{"formula": "Ga4MgP4S", "sg": "R3m, rhombohedral", "case": "keeping the CdGa4P4S lattice", "xc": "optB86b-vdW+U", "computed lowest direct band-gap energy E_dir [eV]": 1.224}
{"formula": "defect chalcopyrite zinc gallium telluride", "sg": "I-4, tetragonal", "lab value": "band gap = 1.35 eV (defect chalcopyrite, 298 K, structure uncertain)", "xc": "HSE06", "computed lowest direct band-gap energy E_dir [eV]": 1.921}
{"formula": "double perovskite La2MgGeO6", "xc": "LDA (VWN)", "computed lowest direct band-gap energy E_dir [eV]": 4.384}
{"formula": "Ba2YAsO6", "sg": "Fm-3m", "xc": "SOGGA", "computed lowest direct band-gap energy E_dir [eV]": 3.586}
{"formula": "Al3InPSb3", "sg": "Pmm2, orthorhombic", "xc": "r2SCANh", "computed lowest direct band-gap energy E_dir [eV]": 1.280}
{"formula": "SnI2", "sg": "R-3m", "lab value": "SnI2 (layered 2H-PbI2 type (1T) monolayer, P-3m1): band gap = 2.94 eV (monolayer, film, scanning tunnelling spectroscopy)", "xc": "evGW0@r2SCAN", "computed lowest direct band-gap energy E_dir [eV]": 2.719}
{"formula": "Ca2Cu2AsSb", "sg": "P-6m2", "case": "-1.2% biaxial strain in the (10-10) plane", "xc": "HSE06", "remark": "doubtful", "computed lowest direct band-gap energy E_dir [eV]": 0.557}
{"formula": "ZnLuPO", "sg": "R-3m, rhombohedral", "case": "-0.8% strain applied along the [1-100] axis", "xc": "r2SCAN0", "computed lowest direct band-gap energy E_dir [eV]": 2.590}